B2 CsCl
functional: GW (G₀W₀@LDA)
calculated band gap E_g: 7.84 eV
experiment: band gap = 8.3 eV

cubic BaZrO3, under an applied pressure of 6 GPa
functional: PBE
remark: without LO-TO splitting
highest-frequency Γ mode without LO–TO splitting: 516 cm-1
experiment: BaZrO3 (cubic perovskite, Pm-3m) at ambient pressure: highest zone-centre phonon = 520 cm⁻¹ (ceramic, IR spectroscopy)

NaMn2InS4 (I-42m)
functional: r2SCAN+rVV10
hole effective mass m_h* harmonically averaged over directions: 2.023 m_e
maximum spin magnetic moment on a single atom: 4.287 Bohr magnetons

PbIrPAs (P3m1, #156), -2% isotropic strain within the (0001) plane
functional: r²SCAN
lattice parameter along the a axis: 3.656 angstrom
lattice parameter c: 8.380 angstrom
theoretical density: 8.651 g/cm^3
nearest-neighbor distance averaged over all atoms: 2.406 angstrom
shortest P–X distance (X in the first shell): 2.219 angstrom
longest P bond length in the first coordination shell: 2.219 angstrom

Au2PbPSb (Amm2, #38), +4.5% isotropic strain within the (001) plane
functional: PBE
average volume per atom: 28.1 Å³ per atom

theta-Al2O3, -2.4% axial strain in the [001] direction
functional: MACE-MPA-0 (machine-learned potential)
average volume per atom: 9.6 Å³ per atom
experiment: unstrained Al2O3 (C2/m): volume = 9.37 Å³/atom (diffraction)

rock-salt HfN (Fm-3m, #225)
functional: PBEsol
DOS within ~0.4 eV of E_F: 0.300 states/eV per atom

ordered In0.5Sc0.5N (R3m, #160)
functional: PBEsol
incompressibility: 142 GPa

2H-SiC (P63mc), -2% uniaxial strain along [1-100]
functional: PET-MAD-S 1.6+D3(BJ) (machine-learned potential)
average volume per atom: 10.1 Å³ per atom
experiment: unstrained SiC (P63mc): volume = 10.34 Å³/atom (diffraction)

ZrTiO4 (Cmmm), +2.25% uniaxial strain along [010]
functional: PBEsol
calculated band gap E_g: 2.11 eV
experiment: unstrained ZrTiO4 (alloy, Pbcn): band gap = 3.65 eV (diffuse reflectance at room temperature)

KNaO (F-43m, #216)
functional: PBE
enthalpy of formation: -1.03 eV per atom

BaSrMgReO6 (F-43m)
functional: PBE
DOS within ~0.2 eV of E_F: 0.391 states/eV per atom
near-E_F spin polarization: 77.89 %
maximum spin magnetic moment on a single atom: 0.726 Bohr magnetons

ordered W0.5Mo0.5N (P-3m1, #164), (0001) plane strained biaxially by +3.6%, remaining dimensions unchanged
functional: PBEsol
nearest-neighbor distance averaged over all atoms: 2.206 angstrom
shortest W–X distance (X in the first shell): 2.202 angstrom
longest W bond length in the first coordination shell: 2.202 angstrom

HfNbCN (P4/mmm)
functional: MS2
DOS within ~0.2 eV of E_F: 0.357 states/eV per atom
mean Fermi velocity ⟨v_F⟩: 7.841 10⁵ m/s

Co3Sn2S2 (R-3m, #166), alternating spin-up and spin-down (0001) planes
functional: vdW-DF-cx
remark: doubtful: the smearing may have much effect on the result
maximum spin magnetic moment on a single atom: 0.001 Bohr magnetons
total energy with respect to the ferromagnetically initialised solution: 3.36 meV per Co atom
experiment: Co3Sn2S2 (rhombohedral shandite, R-3m): ordered moment = 0.3 μB (for Co, earlier transport measurements as cited)

SiO2 (C2)
functional: GLLB-SC
electron effective mass m*: 0.64 m_e
experiment: SiO2 (amorphous): electron mass = 0.5 m_e (film, tunnelling effective mass, thermally grown thin oxide, Fowler-Nordheim tunnelling)